DFT results

| formula | symmetry | case | theory | remark | magnetization M [μB/atom] | observed |
|---|---|---|---|---|---|---|
| hcp Co | No. 194 | - | r²SCAN | - | 1.7 | saturation moment per atom 1.72 μB (single crystal, Magnetization curves down to 2.4 K) |
| vanadium tungsten sulfide (VWS4) | No. 187 | - | PBE+D3(BJ) | - | 0.1 | - |
| Co-Pd compound Co5Pd2 | No. 12 | -1.5% (100) biaxial strain | GGA-PBEsol | - | 1.3 | - |
| vanadium manganese silicide (V2MnSi) | No. 225 | - | LDA (VWN) | - | 0.1 | - |
| cadmium manganese oxide (CdMnO2) | No. 12 | - | BLYP | - | 0.0 | - |
| Mg-Nd compound MgNd | No. 123 | -1% (001) biaxial strain | GGA-PBEsol | - | 0.0 | - |
| manganese sulfide (MnS) | No. 166 | - | TASK | - | 0.0 | - |
| bismuth iron oxide (BiFeO3) | No. 161 | -0.5% (0001) biaxial strain | LDA | not the ground state | 0.6 | BiFeO3 (perovskite): saturation moment per atom 0.01 μB (in a saturating field, 5 K, weak ferromagnetism of canted antiferromagnet, epitaxial film, SQUID magnetometry) |
| nickel tin niobium oxide (NiSnNb2O8) | No. 12 | - | GGA-PBE | - | 0.2 | - |
| MnFePtCo | Pmmm | - | GGA-PBE | - | 0.0 | - |
| iron platinum boride (Fe3PtB4) | No. 44 | - | GGA-PBEsol | - | 0.4 | - |
| Sr-Fe-Bi compound SrFe2Bi2 | No. 139 | - | GGA-PBE | - | 1.0 | - |
| lithium cadmium cobalt fluoride (LiCdCoF6) | No. 163 | magnetic moments reversed on every other (0001) plane | GGA-PBEsol | - | 0.0 | - |
| Bh CoPt | - | - | GGA-PBEsol | - | 1.1 | CoPt (L1_0, P4/mmm): saturation moment per atom 0.95 μB (sample only partially ordered, neutron diffraction) |
| VHfS2Se2 | - | free-standing 2D crystal | HSE03 | - | 0.2 | - |
| niobium nickel germanide (Nb2Ni3Ge) | No. 194 | - | GGA-PBE | - | 0.3 | - |
| Ba2Cr2SiO7 | No. 4 | - | r²SCAN | - | 0.5 | - |
| lithium nickel aluminum oxide (LiNi3AlO5) | No. 12 | - | r²SCAN | - | 0.0 | - |
| CaMnSiO5 | No. 15 | - | PBE+U | - | 0.4 | - |
| cadmium manganese chloride (CdMnCl4) | - | free-standing 2D crystal, uniaxial ΔL/L_0 = -2% along the in-plane direction orthogonal to a shortest lattice vector | GGA-PBEsol | - | 0.8 | - |
| Cs2MnCl6 | Fm-3m | - | HSE03 | - | 0.3 | - |
| Co-Fe compound CoFe | No. 65 | +1% [001] uniaxial strain, lateral dimensions fixed | vdW-DF | - | 2.1 | unstrained CoFe (Pm-3m): saturation moment per atom 2.42 μB (ordered alloy) |
| hedenbergite (CaFeSi2O6) | - | uniaxial strain ∥ [001]: -0.75% | PBEsol+U | - | 0.4 | - |
| La2Co2AlAs | P4mm | +1.5% biaxial strain in the (001) plane | PW91 | - | 0.2 | - |